Calculations on tetragonal Cu₈In (space group No. 139) with linear response in r²SCAN yield an electron-phonon coupling λ of 0.20.
Calculations on orthorhombic Li₃MgGe (space group No. 63) with r²SCAN+rVV10 yield a formation energy of -0.3 eV/atom.
Calculations on Sr4In2N (space group I41/amd) with r2SCAN yield a root-mean-square Fermi velocity of 3.22 10⁵ m/s, a plasma frequency along a of 2.39 eV, a plasma frequency along b of 2.39 eV and a plasma frequency along c of 1.07 eV.
With time-dependent r²SCAN, we obtain for OsSi2 (space group Cmce) a main peak of electron energy loss by TDDFT of 22.5 eV.
With r2SCAN, we obtain for hexagonal BaGa₂O₄(101̄2) (space group No. 173) a surface energy of 1.2 J/m2.
Calculations on tetragonal Hg₃ZnSe₄(101) (space group No. 121) with r²SCAN+rVV10 yield a surface energy of 0.4 J/m2.
Calculations on alpha-BeCl₂ (space group No. 72) with HSE06+D3 yield a calculated least direct gap of 8.11 eV, a density of 2.04 g/cm³ and an energy above competing phases of 13 meV/atom. Measurements on it find a density of 1.899 g/cm³ (α' (metastable, orthorhombic body-centred, SiS2 type)).
Calculations on NiAs-type PdSb with r2SCAN yield a formation energy of -0.4 eV/atom.
Calculations on SrGe2 (space group I41/amd) (no spin) with r2SCAN yield a volume of 25 Å³/atom. In experiments on SrGe2 (P-3m1), the volume is 25.11 Å³/atom (diffraction).
Calculations on zircon-type ScVO₄ with TASK yield a calculated excess of the least direct gap over the band gap in TASK of 0.00 eV.
With the Bethe-Salpeter equation (on r²SCAN's bands, from G0W0's gap), we obtain for cubic Sc2O3 (space group Ia-3) a calculated photon energy of the first bright exciton (counted from G0W0's gap) of 6.23 eV.
With Boltzmann equation in r²SCAN+rVV10, we obtain for monoclinic Zn₂TeS (space group No. 8) a share of the lattice thermal conductivity that is tunnelling between modes at 300 K by the Boltzmann equation in r2SCAN of 1.00 %, a ratio of the best direction's lattice thermal conductivity to the worst's at 300 K by the Boltzmann equation in r2SCAN of 1.29, a lattice thermal conductivity in its worst direction at 300 K by the Boltzmann equation in r2SCAN of 9.69 W/(m K), a mean width of the phonons, as a share of their frequency, at 300 K by the Boltzmann equation in r2SCAN of 1.50 % and a mean lattice thermal conductivity at 300 K by the Boltzmann equation in r2SCAN of 11.03 W/(m K).
Calculations on monoclinic Al₂Te₄O₁₁ (space group No. 14) with r²SCANh yield a net magnetic moment of 0.0 μB/atom.
Calculations on orthorhombic Ba₄InO (space group No. 63) with vdW-DF-cx yield a density of 5.32 g/cm³, an energy above competing phases of 53 meV/atom and a states at Fermi level of 0.38 per eV per atom.
With r2SCAN, we obtain for Zr2CuAl5 (space group Pbam) a bulk modulus of 116 GPa.
Calculations on the (101) surface of Hf2BC (space group Cmcm) with r2SCAN yield a work function of 3.8 eV.
Calculations on chalcopyrite CuAlS₂ with r2SCAN yield a share of the positive part of the expansion at 300 K that modes with a negative Grüneisen parameter cancel, by r2SCAN of 1 % and a mean linear thermal expansion at 300 K in the full quasi-harmonic approximation by r2SCAN of 8.6 10⁻⁶/K.
With HSE06, with r²SCAN's spin-orbit correction, we obtain for ScIn3S6 (space group I41/amd) (wavelength: 580, thickness: 500, diameter: 5, bias: 0, gap: HSE06, bands: semilocal) a calculated band gap in the photodiode of 1.77 eV.
Calculations on Y3As2Te (space group C2/m) with r2SCAN yield a volume of 26 Å³/atom.
With r2SCAN, we obtain for orthorhombic Y₄SiTe₃(201) (space group No. 65) a surface energy of 0.5 J/m2.
Calculations on rhombohedral HgZnO₂ (space group No. 166) with HSE06 yield a lattice thermal conductivity along a at 300 K by the Boltzmann equation in HSE06 of 5.08 W/(m K), a lattice thermal conductivity along b at 300 K by the Boltzmann equation in HSE06 of 5.08 W/(m K), a lattice thermal conductivity along c at 300 K by the Boltzmann equation in HSE06 of 10.72 W/(m K), a free path beyond which half of the heat is carried at 300 K by the Boltzmann equation in HSE06 of 23.1 nm, a mean lattice thermal conductivity with one isotope of each element at 300 K by the Boltzmann equation in HSE06 of 7.01 W/(m K) and a share of the heat-carrying phonons' scattering that is by four-phonon collisions at 300 K by the Boltzmann equation in HSE06 of 9.3 %.
Calculations on orthorhombic HoMnGe (space group No. 62) with r2SCAN yield a density of 8.25 g/cm³, an energy above competing phases of -18 meV/atom and a states at Fermi level of 0.48 per eV per atom.
Calculations on monoclinic La₆Ga₁₁NbO₂₈ (space group No. 5) with r2SCAN yield a net magnetic moment of 0.0 μB/atom.
With BSE on r²SCAN, we obtain for CuAlSeS (space group I212121) a linear dichroism of the S K edge of 0.07 Mb and a depth of the S K edge's first peak under the conduction band by the Bethe-Salpeter equation of -0.7 eV.
Calculations on tetragonal HgCd₂Zn₂Se₅ (space group No. 119) with r2SCAN yield a formation energy of -0.7 eV/atom.
Calculations on orthorhombic BiAlO₃ (space group No. 54) (temperature: 300) with HSE06 yield a lattice thermal conductivity along c at 300 K by the Boltzmann equation in HSE06 of 2.66 W/(m K).
Calculations on triclinic Cu₂ZnSiTe₂S₂ (space group No. 1) (temperature: 300) with Boltzmann equation in r²SCAN yield a mean lattice thermal conductivity at 300 K by the Boltzmann equation in r2SCAN of 5.83 W/(m K), a lattice thermal conductivity in r2SCAN at 300 K in the worst direction of 5.56 W/(m K), a ratio of the best direction's lattice thermal conductivity to the worst's at 300 K by the Boltzmann equation in r2SCAN of 1.10, a mean width of the phonons, as a share of their frequency, at 300 K by the Boltzmann equation in r2SCAN of 2.19 % and a share of the lattice thermal conductivity that is tunnelling between modes at 300 K by the Boltzmann equation in r2SCAN of 1.23 %.
Calculations on CuMgInTe3 (space group Cc) with HSE06 yield a net magnetic moment of 0.0 μB/atom.
With r2SCAN, we obtain for orthorhombic BaPd₃Sb (space group No. 74) a density of 7.97 g/cm³, an energy above competing phases of 41 meV/atom, a cohesive energy of 4.07 eV/atom and a states at Fermi level of 0.34 per eV per atom.
Calculations on tetragonal Ca₂CoRu₃Si₄ (space group No. 115) with Meep, on r²SCAN yield a wire-grid extinction ratio at 365 nm of 23.2 dB and a wire-grid transmittance at 365 nm of 65 %.
With r2SCAN, we obtain for Mg3ZnS4 (space group I-42m) a volume of 22 Å³/atom.
Calculations on Ga2TeSe (space group P-6m2) with r²SCAN+rVV10 yield a volume of 27 Å³/atom.